revPBE predicts that Ni3V2O8 (Cmce) has a calculated E$_{g}$ of 1.08 eV. In experiments on it, the band gap is 2.29 eV (Kagome staircase, single crystal, 300 K, optical absorption). HSE06 hybrid DFT predicts that orthorhombic BH$_{4}$Li has a mean atomic volume of 8.7 Å³/atom.